{"compound": "BN2Sc(001) surface", "space_group": "C2/m, #12", "system": "9.9 Å thick", "method": "MACE-MPA-0 (machine-learned potential)", "surface energy per unit area [J m⁻²]": 0.60}
{"compound": "Ge2Sb2Te5(010) surface", "space_group": "Cm, #8", "system": "9.0 Å thick", "method": "revPBE", "work function Φ [eV]": 4.44, "measured": "Ge2Sb2Te5 (metastable rock salt, Fm-3m): work function 5.1 eV (film, (111) face, laser photoemission)"}